DFT results

Calculations on Sr2AlAsO6 (Fm-3m) with r2SCAN yield a low-frequency dielectric constant of 17.
With PBEsol, we obtain for Cu8Ga (I4/mmm) a DOS near EF (about ±0.2 eV) of 0.328 states/eV per atom, a modulus of rigidity (Hill average) of 52.80 GPa, a Young's modulus E in the Hill approximation of 142.8 GPa, a C11 of 257.6 GPa, a C12 of 84.41 GPa and a C13 of 142.4 GPa.
With r2SCAN, we obtain for YVB4 (P6/mmm) a DOS near EF (about ±0.2 eV) of 0.205 states/eV per atom, a modulus of rigidity (Hill average) of 221.8 GPa, a Young's modulus E in the Hill approximation of 497.1 GPa, a C11 of 544.6 GPa, a C12 of 37.35 GPa and a C13 of 96.05 GPa.
Calculations on Ge2Sn4SiC (Amm2) with r2SCAN+D3(BJ)-ATM yield a DOS near EF (about ±0.2 eV) of 0.150 states/eV per atom.
With r2SCAN+rVV10, we obtain for GeSbS3 (R3m) a C33 of 41.48 GPa, a C44 of 11.33 GPa and a Poisson's ratio νH in the Hill approximation of 0.351.
With MS-B86bl, we obtain for Ti6In2N (P4/mmm) an enthalpy of formation of -0.6 eV/atom.
Calculations on Ti2PtCuIn2 (P-6m2) with MACE-MPA-0 (machine-learned potential) yield a min. optical phonon freq. at Γ (imag. as negative) of 41.33 cm⁻¹.
Calculations on RhCu2Al4 (R-3m) with SevenNet-l3i5 (machine-learned potential) yield a C44 of 22.62 GPa, a Poisson's ratio νH in the Hill approximation of 0.395, a longitudinal sound velocity vl (polycrystalline) of 5.239 km s⁻¹, a transverse acoustic velocity vT in polycrystalline form of 2.185 km s⁻¹ and a Debye temperature from elastic constants of 301.3 K.
With SCAN, we obtain for L10 MnPd (P4/mmm) (-0.75% uniaxial strain along [110]) a DOS near EF (about ±0.4 eV) of 0.411 states/eV per atom and a largest single-site spin moment (m_max) of 4.177 μB. In the lab, unstrained MnPd (CuAuI type, P4/mmm) shows an ordered moment of 4.4 μB (for Mn, 298 K, neutron diffraction).
Calculations on ordered Mg0.5Hg0.5Se (I-42d) with PBEsol yield a min. optical phonon freq. at Γ (imag. as negative) of 28.04 cm⁻¹, a mean phonon thermal conductivity κph at a temperature of 300 K of 1.097 W/mK, a κ_lat ⊥ c at room temperature of 1.095 W/mK and a directionally averaged lattice thermal conductivity at room temperature without isotope scattering of 1.105 W/mK.
With r2SCAN+SOC, we obtain for elemental tantalum (Im-3m) (-1.2% uniaxial deformation along [111]) a ρ0λ within the basal plane of 4.338 10⁻¹⁶ Ω m², a ρλ along the c-axis of 4.355 10⁻¹⁶ Ω m², a total energy per atom referenced to zero strain of 1.680 meV per atom and a uniaxial stress σ (positive in tension) of -2.310 GPa.
Calculations on lead metastannate (Pnma) with HSE06 yield a theoretical smallest valence-to-conduction band gap at the same k-point of 3.137 eV. Experimentally, PbSnO3 (Fd-3m) has a band gap of 2.8 eV (powder, UV-vis diffuse reflectance).
Calculations on titanium orthosilicate (Cmmm) (under 10 GPa) with r2SCAN yield a cell volume per atom of 9 Å³ per atom.
Calculations on Li2LaLuTe4 (P2/m) with r2SCAN (remark: without LO-TO splitting) yield a highest optical phonon frequency at Γ of 213 cm⁻¹.
With PBEsol, we obtain for Fe3Ni2 (C2/m) a cell volume per atom of 11 Å³ per atom.
Calculations on RuPdAlGa (Pmmm) with PBEsol+DMFT yield a largest paramagnetic-state d-shell local moment at long times of 0.021 μB, a maximum short-time (τ = 0) d-shell moment of 1.408 μB and a QP mass enhancement of 1.094.
With r2SCAN+D3(BJ), we obtain for ordered Cs0.5Rb0.5AgSe (P4mm) an enthalpy of formation of -0.8 eV/atom.
Calculations on In2BNP2 (Cm) (-1.5% uniaxial deformation along [001]) with PBEsol yield a DOS near EF (about ±0.2 eV) of 0.054 states/eV per atom, a total energy per atom referenced to zero strain of 1.274 meV per atom and a uniaxial stress σ (positive in tension) of -1.642 GPa.
With r2SCAN, we obtain for ordered LaP0.5Sb0.5 (P4/mmm) (in the La2AsSb lattice) (remark: without LO-TO splitting) a highest optical phonon frequency at Γ of 152 cm⁻¹.
Calculations on silver aluminium diselenide (R-3m) with PET-OMat-S+D3(BJ) (machine-learned potential) yield a cell volume per atom of 23 Å³ per atom. Measurements on AgAlSe2 (I-42d) find a volume of 23.83 Å³/atom (diffraction).
Calculations on LaCuAl3 (I4mm) with r2SCAN+rVV10 yield a cell volume per atom of 19 Å³ per atom.
With vdW-DF-cx, we obtain for zircon-type bismuth vanadium tetraoxide (+2.25% equibiaxial strain in (001), other strain components zero) a theoretical Eg of 2.9 eV.
With PBEsol, we obtain for HfCu3 (Pm-3m) an enthalpy of formation of 0.1 eV/atom.
With HSE06, we obtain for Ba4Cu (Pm-3m) a min. optical phonon freq. at Γ (imag. as negative) of 42.21 cm⁻¹.
With vdW-DF2, we obtain for NaCuS (P6_3/mmc) a cell volume per atom of 19 Å³ per atom.
Calculations on CaMg2Sb2 (P-3m1) with HSE06 yield a theoretical smallest valence-to-conduction band gap at the same k-point of 2.032 eV.
With r2SCAN, we obtain for MgTiIrIn (F-43m) a theoretical smallest valence-to-conduction band gap at the same k-point of 1.262 eV.
Calculations on ScCuIn (F-43m) with r2SCAN+rVV10 yield a DOS near EF (about ±0.2 eV) of 1.061 states/eV per atom and an avg. Fermi velocity vF of 2.942 10⁵ m/s.
With r2SCAN, we obtain for CaSn2Sb (P4/mmm) a DOS near EF (about ±0.2 eV) of 0.488 states/eV per atom.
With r2SCAN, we obtain for Sc3Mn2Pd (P4/mmm) a min. optical phonon freq. at Γ (imag. as negative) of 92.00 cm⁻¹.
Calculations on V6IrGa (Pm-3) with PBEsol yield an electron-phonon resistivity at 300 K of 77 micro-ohm cm.
Calculations on Na2Li2HfO4 (C2/m) with PET-OMat-S (machine-learned potential) yield a modulus of rigidity (Hill average) of 50.07 GPa, a Young's modulus E in the Hill approximation of 121.9 GPa, a Poisson's ratio νH in the Hill approximation of 0.218, a longitudinal sound velocity vl (polycrystalline) of 5.511 km s⁻¹, a transverse acoustic velocity vT in polycrystalline form of 3.311 km s⁻¹ and a Debye temperature from elastic constants of 473.4 K.